Computed values

ordered Mg$_{0.75}$Cd$_{0.25}$O (#65) | r2SCAN | CBM effective mass: 0.31 mₑ
Pb$_2$Cd$_2$BeSe$_5$ (#8) | PBEsol | CBM effective mass: 0.77 mₑ
C4H8N2O4 (C2/m), +3.6% shear strain between [100] and [010] | OFR2 (remark: doubtful) | CBM effective mass: 1.84 mₑ
InSnPS$_6$ (#146) | r2SCAN | CBM effective mass: 0.20 mₑ
bismuth oxyselenide (Bi$_2$O$_2$Se) (#139), -2.4% uniaxial strain along [100], other dimensions held | r2SCAN | CBM effective mass: 0.19 mₑ [measured: unstrained Bi2O2Se (body-centred tetragonal, I4/mmm): electron mass 0.14 m_e (single crystal, in the basal plane, 10 K, ARPES)]
TlInB$_2$O$_6$ (#148) | LDA | CBM effective mass: 0.46 mₑ
C$_4$H$_{15}$B$_{11}$Br$_6$Pb (#2) | HSE06+D3 | CBM effective mass: 0.95 mₑ
C32H34N2O2S2 (P-1), at 3 GPa | HSE06+D3(BJ) (remark: doubtful: the cell isn't fully relaxed) | CBM effective mass: 1.72 mₑ
AsN$_9$ (#148), on the lattice of SbN9 | rev-vdW-DF2 | CBM effective mass: 1.87 mₑ
Al$_4$B$_2$N$_4$AsP (#8) | mBEEF | CBM effective mass: 0.33 mₑ
ZrSi$_5$C$_6$ (#115) | LDA | CBM effective mass: 0.83 mₑ
Y$_2$SnTe$_4$ (#8), at 2 GPa | HSE06 | CBM effective mass: 0.33 mₑ
C$_3$H$_5$N$_3$O$_8$ (#36), -1% biaxial strain in the (001) plane | r2SCAN+D3(BJ) (remark: doubtful) | CBM effective mass: 6.49 mₑ
KTlZn$_2$P$_2$ (#164) | r2SCAN | CBM effective mass: 0.36 mₑ
C$_9$H$_5$N (#2), at 1.5 GPa | r2SCAN+rVV10 (remark: doubtful) | CBM effective mass: 2.52 mₑ
elemental nitrogen (N) (#194), -2% biaxial strain in the (0001) plane | TASK (remark: doubtful: the differences between the cells may be largely numerical noise or rounding) | CBM effective mass: 2.07 mₑ
strontium tin oxide (SrSnO$_3$) (#74), +2% biaxial strain in the (100) plane, other dimensions held | PBEsol | CBM effective mass: 0.34 mₑ
Li$_2$SrGeSe$_4$ (#121), at 1.5 GPa | PBEsol | CBM effective mass: 0.35 mₑ
LiLa$_2$AuO$_2$Se$_2$ (#115) | HSE06 | CBM effective mass: 0.28 mₑ
C2H6Hg (P21/c) | rVV10 | CBM effective mass: 0.79 mₑ
GeH4 (C2/c), at 2 GPa | r2SCAN+rVV10 | CBM effective mass: 0.48 mₑ
HfSn$_2$PtSe$_8$ (#156) | r2SCAN+rVV10 | CBM effective mass: 0.41 mₑ
Sr3Bi2O4Te2 (R-3m) | rVV10 | CBM effective mass: 0.48 mₑ
Sr$_4$N$_2$HCl (#166) | PBEsol | CBM effective mass: 0.82 mₑ
CaBi2TiO6 (R3), at 8 GPa | PBEsol (remark: doubtful) | CBM effective mass: 1.28 mₑ
C2H4N2S2 (P21/c), at 4 GPa | vdW-DF2 (remark: doubtful) | CBM effective mass: 2.35 mₑ
BaSrCu$_2$S$_2$F$_2$ (#99) | vdW-DF2 | CBM effective mass: 0.33 mₑ
cubic BZO, -3% biaxial strain in the (110) plane | LDA | CBM effective mass: 0.46 mₑ
MgLi$_2$SiS$_2$Se$_2$ (#6), Pm order with 58% unlike pairs | PBEsol | CBM effective mass: 0.31 mₑ
scheelite lutetium orthoniobate | HSE06 (remark: doubtful) | CBM effective mass: 2.14 mₑ
niobia (Nb$_2$O$_5$) (#51), -1% biaxial strain in the (001) plane | r2SCAN | CBM effective mass: 0.56 mₑ [measured: unstrained Nb2O5 (phase not stated): electron mass 3 m_e (density-of-states)]
GaBN$_2$ (#156) | LDA | CBM effective mass: 0.40 mₑ